1. pretulite (scandium(III) phosphate): DFT (r2SCAN) volume per atom 10.5 Å³ per atom [measured: volume 10.50 Å³/atom (diffraction)]
2. MgPb2I6 (C2/m), +3% uniaxial strain along [010]: rVV10 volume per atom 41.0 Å³ per atom
3. Au$_{2}$Br$_{3}$Cl (Pm, #6): rVV10 volume per atom 28.4 Å³ per atom
4. wurtz-stannite ZnAg$_{2}$SiS$_{4}$, biaxially strained by +2% in the (001) plane: PET-OMat-S (machine-learned potential) volume per atom 21.9 Å³ per atom
5. InGa2P3 (P3m1): DFT (r2SCAN) volume per atom 22.0 Å³ per atom
6. Mg3Cd3S4Se2 (P4mm): DFT (PBEsol) volume per atom 19.5 Å³ per atom
7. AgZn2GaSe4 (I-42m), +1.2% uniaxial strain along [110]: DFT (PBEsol) volume per atom 23.4 Å³ per atom
8. Sn$_{2}$PtTi$_{6}$ (P$\bar{6}$2m, #189): hybrid DFT (HSE06) volume per atom 17.8 Å³ per atom
9. HgP$_{2}$ (Pna2$_{1}$, #33): hybrid DFT (HSE06) volume per atom 23.0 Å³ per atom
10. AuCa$_{2}$O$_{2}$Br (R$\bar{3}$m, #166): BEEF-vdW volume per atom 20.8 Å³ per atom
11. CuIrLa$_{2}$C (P4/mmm, #123): HISS volume per atom 21.8 Å³ per atom
12. Ti2MoAl2 (C2/m): DFT (r2SCAN) volume per atom 15.9 Å³ per atom
13. Zr$_{3}$HfSb$_{2}$ (P1, #1): DFT (r2SCAN) volume per atom 22.5 Å³ per atom
14. Ga$_{2}$Al$_{2}$N$_{2}$AsSb (Pmm2, #25): HISS volume per atom 18.1 Å³ per atom
15. PdNbTa (P4/nmm, #129): DFT (PBEsol) volume per atom 16.6 Å³ per atom
16. Fe$_{2}$LaC$_{2}$ (I4/mmm, #139), biaxially strained by +1.5% in the (001) plane: MACE-MPA-0 (machine-learned potential) volume per atom 12.6 Å³ per atom
17. InAuPd$_{4}$ (C2/m, #12), under an applied pressure of 12 GPa: TM volume per atom 14.9 Å³ per atom
18. Cr2S3Se (P3m1), at 2 GPa: rVV10 volume per atom 16.8 Å³ per atom
19. SnBe$_{2}$GeP$_{4}$ (I$\bar{4}$, #82): hybrid DFT (HSE06) volume per atom 18.5 Å³ per atom
20. HgZn$_{3}$S$_{4}$ (Cmmm, #65): hybrid DFT (HSE06) volume per atom 17.8 Å³ per atom
21. Ti$_{2}$HfScC$_{4}$ (P2/m, #10): MS0 volume per atom 11.3 Å³ per atom
22. HfCu$_{2}$MgTe$_{4}$ (I$\bar{4}$2m, #121): PET-OMat-S (machine-learned potential) volume per atom 30.4 Å³ per atom
23. In$_{4}$PNSb$_{2}$ (Amm2, #38): DFT (LDA) volume per atom 26.0 Å³ per atom
24. Au (Fm-3m), +1.5% uniaxial strain along [001]: DFT (PBEsol) (remark: doubtful: the k-mesh, or the interpolation on it, may be too coarse) volume per atom 17.0 Å³ per atom [measured: unstrained Au (Fm-3m): volume 16.96 Å³/atom (diffraction)]
25. ZrMoN2 (P312): optB88-vdW volume per atom 11.2 Å³ per atom
26. LiCa2NSe (P4/mmm): r2SCAN+D3(BJ)-ATM volume per atom 18.2 Å³ per atom
27. FeMnTe$_{2}$ (P$\bar{4}$m2, #115): BEEF-vdW volume per atom 23.0 Å³ per atom
28. hcp lutecium: BLYP volume per atom 29.9 Å³ per atom [measured: volume 29.69 Å³/atom (diffraction)]
29. Al$_{2}$In$_{2}$AsBi$_{3}$ (Pmm2, #25): DFT (r2SCAN) volume per atom 32.6 Å³ per atom
30. zinc titanium nitride (I$\bar{4}$2d, #122): PET-OMat-S (machine-learned potential) volume per atom 12.3 Å³ per atom
31. CrB-type niobium monoboride: r2SCAN+D3(BJ) volume per atom 11.3 Å³ per atom [measured: volume 11.39 Å³/atom (diffraction)]
32. AlCu$_{4}$Sc (F$\bar{4}$3m, #216): WC volume per atom 13.5 Å³ per atom